Simulation summary

With r2SCAN+rVV10, we obtain for BiRuO4 (No. 5) a cell volume per atom of 13.1 A^3/atom.

With r2SCAN+U, we obtain for Ni2FeF7 (P-1) a cell volume per atom of 11.6 A^3/atom.

Calculations on LaHfNbO5 (No. 61) with r2SCAN+rVV10 yield a cell volume per atom of 12.8 A^3/atom.

With hybrid DFT (HSE06), we obtain for YCu2O4 (No. 15) a cell volume per atom of 10.8 A^3/atom.

Calculations on rock salt tin arsenide (No. 225) (non-spin-polarized) with r2SCAN+rVV10 yield a cell volume per atom of 23.4 A^3/atom.

Calculations on La2NiSnS6 (P21/c) with r2SCAN+rVV10 yield a cell volume per atom of 20.6 A^3/atom.

With DFT (r2SCAN), we obtain for AlVO4 (aluminum vanadate) (No. 20) (non-spin-polarized) a cell volume per atom of 19.9 A^3/atom.

With r2SCAN+rVV10, we obtain for 2H-gallium arsenide a cell volume per atom of 22.5 A^3/atom. Measurements on GaAs (F-43m) find a volume of 22.59 Å³/atom (diffraction).

With DFT (r2SCAN), we obtain for SrScZrN3 (P21/m) a cell volume per atom of 13.5 A^3/atom.

With r2SCAN+rVV10, we obtain for Mo2Se5 (No. 1) a cell volume per atom of 22.1 A^3/atom.

With DFT (r2SCAN), we obtain for SiI2 (silicon diiodide) (No. 148) a cell volume per atom of 45.9 A^3/atom.

Calculations on MgMoF8 (No. 13) with r2SCAN+rVV10 yield a cell volume per atom of 12.8 A^3/atom.

Calculations on SrZrN2 (No. 194) with DFT (r2SCAN) yield a cell volume per atom of 14.5 A^3/atom.

With r2SCAN+rVV10, we obtain for MnRh3Sb4 (Pmc21) a cell volume per atom of 19.8 A^3/atom.

Calculations on NbCrPt5 (P4/nmm) with DFT (r2SCAN) yield a cell volume per atom of 15.2 A^3/atom.

Calculations on Mg4Si (No. 129) with DFT (r2SCAN) yield a cell volume per atom of 22.0 A^3/atom.

Calculations on Ta3AgSi (No. 5) with DFT (r2SCAN) yield a cell volume per atom of 17.1 A^3/atom.

Calculations on ZrV2O6 (No. 60) with r2SCAN+U yield a cell volume per atom of 10.2 A^3/atom.

Calculations on FeBr2 (iron(II) bromide) (No. 58) with r2SCAN+U+rVV10 yield a cell volume per atom of 24.6 A^3/atom. As measured, FeBr2 (P-3m1) has a volume of 25.63 Å³/atom (293 K, diffraction).

With r2SCAN+rVV10, we obtain for Au2HfS3 (No. 164) a cell volume per atom of 23.1 A^3/atom.

Calculations on Sn3Si3Bi (P1) with DFT (r2SCAN) yield a cell volume per atom of 29.4 A^3/atom.

With DFT (r2SCAN), we obtain for ScIn3O3 (No. 164) a cell volume per atom of 16.8 A^3/atom.

Calculations on LiFe2O3 (Pnna) with r2SCAN+U yield a cell volume per atom of 11.3 A^3/atom.

Calculations on VCo3Be2 (Pmma) with DFT (r2SCAN) yield a cell volume per atom of 9.7 A^3/atom.